First-principles data

Calculations on tetragonal PtPd3Nb2Ti6 in I4mm with GGA-PBEsol yield a density of states within about 0.4 eV of the Fermi level of 1.189 states/eV per atom and a highest zone-centre vibration of the computed cell of 275.6 cm⁻¹.
With HSE06+D3, we obtain for hexagonal In2TeSe in P-6m2 a lowest optical phonon at the zone centre (negative if imaginary) of 16.32 cm⁻¹.
Calculations on BeO in P42/mnm with SOGGA11-X yield an onset of strong absorption (10 per μm) of 11.91 eV, a reflectance at 589 nm of 4.838 %, a refractive index at 589 nm of 1.564, an extinction coefficient at 589 nm of 0.000, a refractive index at 193 nm of 1.623 and an extinction coefficient at 193 nm of 0.000. Experimentally, BeO (bromellite (wurtzite type), P63mc) has a refractive index of 1.719 (at 589 nm).
Calculations on orthorhombic MnNb2Ti in Immm with LDA yield a volume of 15.1 Å³/atom.
Calculations on beta-NbNO (+1.5% biaxial strain parallel to (010), zero out-of-plane strain) with GGA-PBEsol (remark: without LO-TO splitting) yield a top optical phonon of 771 cm-1.
With HSE, we obtain for rhombohedral Zn2PtBa in R-3m a lowest optical phonon at the zone centre (negative if imaginary) of 31.65 cm⁻¹.
Calculations on cubic MoErRa2O6 in Fm-3m with GGA-PBEsol yield a density of 9.063 g/cm³, a mean distance to the nearest neighbour of 2.191 Å, a lattice constant a of 8.409 Å and a mean distance from the Er site to its 6 nearest neighbours of 2.245 Å.
With HSE, we obtain for Cu2Al3 in P-3m1 (+1.2% shear strain between [11-20] and [0001]) a density of states within about 0.2 eV of the Fermi level of 0.207 states/eV per atom, an energy relative to the unstrained cell of 0.509 meV/atom and a shear stress of 0.732 GPa.
Calculations on cubic Li3Sb in Fm-3m with HSE yield a volume of 17.3 Å³/atom. Experimentally, Li3Sb (Fm-3m) has a volume of 17.75 Å³/atom (diffraction).
With PET-MAD-S 1.6 (machine-learned potential), we obtain for Sr2CN2F2 in P-3m1 an energy of formation of -2.42 eV/atom.
Calculations on orthorhombic CrZr7 in Cmmm with HSE yield a density of states within about 0.2 eV of the Fermi level of 0.873 states/eV per atom.
Calculations on Ti3Ir2NiAl3 in P-62m (+1.5% biaxial strain in the (0001) plane) with r2SCAN+rVV10 yield a density of states within about 0.2 eV of the Fermi level of 0.287 states/eV per atom, an energy relative to the unstrained cell of 7.164 meV/atom and a mean in-plane stress, positive in tension of 4.998 GPa.